Simulation summary

| compound | symmetry | case | theory | remark | result | measured |
|---|---|---|---|---|---|---|
| tetragonal germanium(IV) sulfide | I-42d | -1.5% biaxial strain in the (110) plane | DFT (r2SCAN) | - | calculated VBM–CBM gap 2.72 eV | unstrained GeS2 (amorphous): optical gap = 3.07 eV (298 K, Tauc gap) |
| monoclinic Ga2 In6 Se5 Te3 | Pm | -2% biaxial strain in the (001) plane | r2SCAN+D3(BJ) | - | calculated VBM–CBM gap 0.71 eV | - |
| RbLiTa2O6 | Pmm2 | +2% uniaxial strain along [100] | DFT (PBEsol) | - | a 4.071 angstrom; unit cell dimension b 7.954 angstrom; lattice parameter c 3.989 angstrom; ρ 7.077 g cm⁻³; ⟨dNN⟩ 2.030 angstrom; minimum distance from Li to its nearest neighbors 1.979 angstrom | - |
| rhombohedral zinc tin nitride | R3m | +2% biaxial strain in the (0001) plane | DFT (r2SCAN) | - | elastic strain energy 10.55 meV atom⁻¹; mean in-plane stress σ∥ (positive = tensile) 6.165 GPa | - |
| bcc elemental iron | - | +4.5% biaxial strain in the (111) plane, other dimensions held | DFT (PBEsol) | doubtful | degree of spin polarisation around EF 33.99 %; elastic strain energy 58.26 meV atom⁻¹ | - |
| wurtzite cuprous chloride | - | - | RPBE | - | atomic volume 21.5 Å³/atom | volume = 21.25 Å³/atom (diffraction) |
| rhombohedral Mn4 Se1 Te3 | R-3m | +1.5% uniaxial strain along [0001], other dimensions held | DFT (PBE) | - | highest spin magnetic moment among all atomic sites 4.434 Bohr magnetons | - |
| NiAgIn | P3m1 | on the lattice of NiCuIn | revPBE | - | mean density of states in a window of roughly ±0.4 eV centred on EF 0.512 states/eV per atom | - |
| tetragonal Cu1 In1 Pt2 | P4/mmm | - | vdW-DF-C09 | - | calculated VBM–CBM gap 0.00 eV | - |
| tetragonal Co1 N1 O2 Sr1 | P4/mmm | +0.8% uniaxial strain along [110] | DFT (PBEsol) | - | mean lateral strain ε_lat -0.150 % | - |
| tetragonal Ag1 Al4 Pd1 | P4/mmm | - | DFT (PBE) | - | ρ 4.811 g cm⁻³; ⟨dNN⟩ 2.596 angstrom; a 4.281 angstrom; lattice parameter c 6.068 angstrom; mean bond length between the Ag site and its 8 nearest neighbours 2.667 angstrom | - |
| orthorhombic Co1 Ir1 Ru1 Ta1 | Pmmm | +3.6% uniaxial strain along [010] | WC | - | calculated VBM–CBM gap 0.00 eV | - |
| tetragonal Ba1 O2 Se1 Sn1 | P4/mmm | - | DFT (PBEsol) | - | E_f -1.51 eV per atom | - |
| trigonal In3 N4 Sc1 | P3m1 | on the lattice of In3AlN4 | PBEsol0 | - | calculated lowest direct band-gap energy E_dir 2.365 eV | - |
| monoclinic Au1 Ga1 H2 O4 | Pm | - | DFT (PBE) | - | mean bond length between the Ga site and its 7 nearest neighbours 2.117 angstrom | - |
| rhombohedral Be1 S3 Se1 Zn3 | R3m | - | PET-OMAD-S (machine-learned potential) | - | atomic volume 18.7 Å³/atom | - |
| tetragonal O2 Sn1 Sr1 | P4mm | - | DFT (LDA) | doubtful: it relaxed to a cell whose proportions differ from the given one's by over 8%; without LO-TO splitting | ω_max(Γ) 376 cm^-1 | - |
| cubic manganese(II) telluride | Fm-3m | - | DFT (PBE) | - | atomic volume 23.7 Å³/atom | MnTe (P63/mmc): volume = 25.25 Å³/atom (diffraction) |
| CdAl2O4 | R3m | - | DFT (PBE) | - | calculated VBM–CBM gap 2.38 eV | - |
| trigonal Al1 Cu2 In1 O4 | P-3m1 | +2% biaxial strain in the (10-10) plane | DFT (PBEsol) | without LO-TO splitting | ω_max(Γ) 704 cm^-1 | - |
| cubic Hg4 Pt1 | Im-3m | - | DFT (r2SCAN) | - | atomic volume 25.0 Å³/atom | volume = 23.83 Å³/atom (diffraction) |
| orthorhombic Co1 Ir1 Ru1 W1 | Pmmm | -1.5% uniaxial strain along [100] | MACE-MPA-0 (machine-learned potential) | - | lowest q = 0 optical phonon frequency ν_opt (minus sign if imaginary) 114.4 cm^-1 | - |
| trigonal Bi2 Cu3 P1 S6 | P-3m1 | - | MACE-MPA-0 (machine-learned potential) | - | E_f -0.05 eV per atom | - |
| Sr2Si | Pnma | - | SevenNet-0+D3(BJ) (machine-learned potential) | - | atomic volume 32.0 Å³/atom | volume = 33.35 Å³/atom (diffraction) |
| Ti2S3Se | P3m1 | - | PBE+D3(BJ) | - | stiffness matrix element C33 57.76 GPa; stiffness matrix element C44 21.26 GPa | - |
| trigonal Al2 S1 Se1 | P3m1 | - | PET-MAD-S 1.6+D3(BJ) (machine-learned potential) | - | lowest q = 0 optical phonon frequency ν_opt (minus sign if imaginary) 22.20 cm^-1 | - |
| Li2NbOsO6 | R3 | - | DFT (PBEsol) | - | mean density of states in a window of roughly ±0.2 eV centred on EF 0.439 states/eV per atom; degree of spin polarisation around EF 43.71 %; highest spin magnetic moment among all atomic sites 0.841 Bohr magnetons | - |
| Hf4ZrW3C8 | Cm | - | DFT (r2SCAN) | - | mean density of states in a window of roughly ±0.4 eV centred on EF 0.245 states/eV per atom | - |
| hexagonal La1 Pt5 | P6/mmm | - | DFT (r2SCAN) | - | atomic volume 18.7 Å³/atom | volume = 18.42 Å³/atom (diffraction) |
| hcp titanium | - | +0.8% biaxial strain in the (0001) plane | PET-MAD-S 1.6 (machine-learned potential) | - | elastic strain energy 1.430 meV atom⁻¹; mean in-plane stress σ∥ (positive = tensile) 1.635 GPa | - |
| trigonal Hf1 N6 Nb2 Ta3 | P3m1 | - | DFT (LDA) | - | mean density of states in a window of roughly ±0.4 eV centred on EF 0.389 states/eV per atom | - |
| trigonal Mg2 O3 Zn1 | P-3m1 | +2% biaxial strain in the (0001) plane | DFT (LDA) | - | directionally averaged hole effective mass (harmonic mean) 1.100 m_e; elastic strain energy 8.632 meV atom⁻¹; mean in-plane stress σ∥ (positive = tensile) 7.408 GPa | - |